compound  symmetry  case  lab value  theory  remark  result
cubic lead titanate  -  input space group Pmmm, No. 47  PbTiO3 (P4mm): volume 12.68 Å³/atom (298 K, diffraction)  DFT (PBEsol)  -  cell volume per atom 12 Å3/atom
Zr2Ta  P3m1  -  -  DFT (PBEsol)  -  cell volume per atom 20 Å3/atom
ordered Hf$_{0.5}$Zr$_{0.5}$SSe  P3m1  -  -  PBE+D3(BJ)  -  m$_{e}$* 0.50 mₑ
ScCu$_{2}$InO$_{4}$  C2/m  -  -  DFT (PBEsol)  -  softest optical mode frequency at q = 0 (negative if unstable) 60.37 1/cm
BaY$_{2}$Mn$_{2}$O$_{7}$  I4/mmm  -  -  PBE+U  -  computed gap between occupied and unoccupied bands at the sampled k-points (may overestimate the band gap, reported as 0 below 0.1 eV) 0.00 eV
La$_{2}$YLuO$_{6}$  Pm  -1% strain applied along the [001] axis  -  DFT (PBE)  -  length of lattice vector a 6.069 angstrom; b lattice parameter 3.892 angstrom; cell parameter along the c axis 6.390 angstrom; crystallographic density D$_{x}$ 7.023 g/cm3; nearest-neighbor distance averaged over all atoms 2.274 angstrom; shortest bond length from La to its first coordination sphere 2.334 angstrom
InGaNSb  P3m1  under biaxial strain of -3% in the (0001) plane  -  DFT-LDA  -  computed E$_{g}$ 0.0 eV
K$_{2}$NaNb$_{3}$S$_{9}$  P3m1  -  -  PBEsol0  -  computed E$_{g}$ 1.9 eV
HfRu$_{5}$N$_{6}$  P$\bar{6}$m2  -  -  MACE-MPA-0 (machine-learned potential)  doubtful: it relaxed to a cell whose proportions differ from the given one's by over 8%  formation energy per atom 0.2 eV/atom
ordered Mg$_{0.5}$Zn$_{0.5}$O  Cm  at 12 GPa  -  DFT (PBEsol)  -  m$_{e}$* 0.28 mₑ
TaWN$_{2}$  P$\bar{3}$m1  -  -  DFT (PBE)  -  cell volume per atom 11 Å3/atom
CuInPCl  I212121  +2% biaxial strain in the (001) plane, other dimensions held  -  MACE-MPA-0 (machine-learned potential)  -  E$_{strain}$ 1.327 meV per atom; average in-plane stress (tensile positive) 0.738 GPa
KInTe2  I4/mcm  -  a = 8.52, c = 7.39 Å  r2SCAN meta-GGA  -  crystallographic density D$_{x}$ 4.819 g/cm3; nearest-neighbor distance averaged over all atoms 3.049 angstrom; length of lattice vector a 8.735 angstrom; cell parameter along the c axis 7.391 angstrom; mean distance d$_{avg}$ of the 10 nearest atoms from the K site 3.714 angstrom
RuCoNiSi$_{6}$  P3m1  applied [11$\bar{2}$0]–[0001] shear of +2.25%  -  DFT (PBE)  -  average DOS within approximately ±0.2 eV of the Fermi level 0.353 states/eV per atom
LiNbO$_{3}$ (lithium niobate)  C2/m  -  -  MACE-MPA-0 (machine-learned potential)  -  E − E(R$\bar{3}$c) 12.46 meV per atom
Li$_{4}$Fe$_{3}$CoO$_{8}$  R$\bar{3}$m  -  -  DFT (PBE)  -  magnetic moment per atom 0.8 μB per atom
ZrSiC2  P63mc  -  -  SevenNet-l3i5+D3(BJ) (machine-learned potential)  doubtful: the cell is unstable against strain in DFT  Hill shear modulus 41.28 GPa; Young's modulus (Voigt–Reuss–Hill average) 112.5 GPa; elastic stiffness constant C$_{11}$ 243.3 GPa; elastic stiffness constant C$_{12}$ 103.1 GPa; elastic stiffness constant C$_{13}$ 77.36 GPa; elastic stiffness constant C$_{33}$ 223.5 GPa
Al3PAsSb  P3m1  -3% biaxial strain in the (0001) plane  -  DFT-LDA  -  cell volume per atom 23 Å3/atom
VNbO$_{4}$  Cmmm  -  -  rSCAN  -  average DOS within approximately ±0.2 eV of the Fermi level 0.413 states/eV per atom; spin polarization near E$_{F}$ 82.73 %; maximum spin magnetic moment on a single atom 1.625 μ_B
wurtzite gallium arsenide  P6$_{3}$mc  -  GaAs (F-43m): volume 22.59 Å³/atom (diffraction)  PBE+D3(BJ)  -  cell volume per atom 23 Å3/atom
AgCu$_{2}$N  P4/mmm  -  -  PET-OMat-S (machine-learned potential)  -  elastic stiffness constant C$_{44}$ 11.64 GPa; Poisson's ratio (Voigt–Reuss–Hill average) 0.353
La$_{2}$ZnTiO$_{6}$ (lanthanum zinc titanate)  R$\bar{3}$  -  La2ZnTiO6 (P21/c): band gap 3.9 eV (powder, diffuse reflectance)  r²SCAN0  -  computed E$_{g}$ 5.9 eV
ordered CoGe$_{0.5}$Si$_{0.5}$  Pmn2$_{1}$  -  -  DFT (PBEsol)  -  crystallographic density D$_{x}$ 7.536 g/cm3; nearest-neighbor distance averaged over all atoms 2.290 angstrom; length of lattice vector a 2.967 angstrom; b lattice parameter 5.411 angstrom; cell parameter along the c axis 5.999 angstrom; mean distance d$_{avg}$ of the 10 nearest atoms from the Co site 2.522 angstrom
CuS  P42/mmc  -1.6% uniaxial strain along [100]  -  WC  -  average DOS within approximately ±0.2 eV of the Fermi level 0.376 states/eV per atom; average electron speed at the Fermi level 6.427 10⁵ m/s